1. LaSc$_{2}$LuO$_{6}$ (space group R3), with the lattice vectors of LaSc$_{2}$BiO$_{6}$: PBEsol (remark: without LO-TO splitting) highest zone-center phonon 615 cm-1
2. Ga$_{4}$InN$_{5}$ (space group R$\bar{3}$m): MACE-MPA-0 (machine-learned potential) (remark: without LO-TO splitting) highest zone-center phonon 572 cm-1
3. SiSb2 (space group Pa-3): PBEsol (remark: without LO-TO splitting) highest zone-center phonon 256 cm-1
4. α′-Ag$_{3}$In (space group Pm$\bar{3}$m), 20 GPa: CHGNet 0.3.0 (machine-learned potential) (remark: without LO-TO splitting) highest zone-center phonon 205 cm-1
5. YGaP2 (space group P-4m2): r²SCAN (remark: without LO-TO splitting) highest zone-center phonon 341 cm-1
6. ZnAl$_{2}$ (space group P$\bar{3}$m1), (0001) biaxial strain, ε = -1%: PET-OMAD-S (machine-learned potential) (remark: without LO-TO splitting) highest zone-center phonon 279 cm-1
7. WSeS (space group P$\bar{6}$m2): GFN1-xTB (tight binding) (remark: without LO-TO splitting) highest zone-center phonon 444 cm-1 [observed: WSeS (P3m1): highest zone-centre phonon = 422 cm⁻¹ (film, 1 layer, 10 K, Raman)]
8. CdCrO$_{4}$ (space group I4$_{1}$/amd): PBEsol (remark: without LO-TO splitting) highest zone-center phonon 927 cm-1
9. TlInS2-II (space group R-3m): MACE-MPA-0 (machine-learned potential) (remark: without LO-TO splitting) highest zone-center phonon 252 cm-1
10. InGaAs2 (space group P3m1), -1.6% biaxial strain in the (0001) plane: r²SCAN (remark: without LO-TO splitting) highest zone-center phonon 264 cm-1
11. Li2AuNbO4 (space group P-6m2, no. 187): MACE-MPA-0 (machine-learned potential) (remark: without LO-TO splitting) highest zone-center phonon 756 cm-1
12. TiSiC$_{2}$ (space group P6$_{3}$mc), 4 GPa: CHGNet 0.3.0 (machine-learned potential) (remark: without LO-TO splitting) highest zone-center phonon 811 cm-1
13. CdI2-type MgBr$_{2}$: PBE+D4 (remark: without LO-TO splitting) highest zone-center phonon 302 cm-1
14. GaS, sheet, with the lattice vectors of GaSe: LDA (remark: without LO-TO splitting) highest zone-center phonon 339 cm-1
15. AlSc4N5 (space group I4/m): PBEsol (remark: without LO-TO splitting) highest zone-center phonon 593 cm-1
16. HfSnO$_{4}$ (space group Cmmm), uniaxial strain ε = +3% along [100]: PBE (remark: without LO-TO splitting) highest zone-center phonon 717 cm-1
17. Li$_{2}$ClI (space group P3m1): PET-MAD-S 1.6 (machine-learned potential) (remark: without LO-TO splitting) highest zone-center phonon 390 cm-1
18. rock-salt SnTe (space group Fm$\bar{3}$m), (0001) biaxial strain, ε = +0.75%: PBEsol (remark: without LO-TO splitting) highest zone-center phonon 35 cm-1 [observed: unstrained SnTe (rock salt, Fm-3m): zone-centre TO phonon = 3.2 meV, or 25.8 cm⁻¹ (4 K)]
19. MgZnO$_{2}$ (space group P$\bar{4}$m2), +5.4% shear, axes [110] and [001]: PBEsol (remark: without LO-TO splitting) highest zone-center phonon 602 cm-1
20. CuAu-ordered InGaSb2 (space group P-4m2), +1.2% uniaxial strain along [100]: MACE-MPA-0 (machine-learned potential) (remark: without LO-TO splitting) highest zone-center phonon 192 cm-1
21. BaSbCl (space group Cc), uniaxial strain ε = +1.5% along [010]: PBE (remark: doubtful; without LO-TO splitting) highest zone-center phonon 124 cm-1
22. TiW (space group Cmmm), +1.2% uniaxial strain along [001]: PET-MAD-S 1.6 (machine-learned potential) (remark: without LO-TO splitting) highest zone-center phonon 221 cm-1
23. Mg4TiSiO8 (space group F-43m): MACE-MPA-0+D3(BJ) (machine-learned potential) (remark: without LO-TO splitting) highest zone-center phonon 805 cm-1
24. Na$_{2}$TaNbO$_{6}$ (space group R3): LDA (remark: without LO-TO splitting) highest zone-center phonon 938 cm-1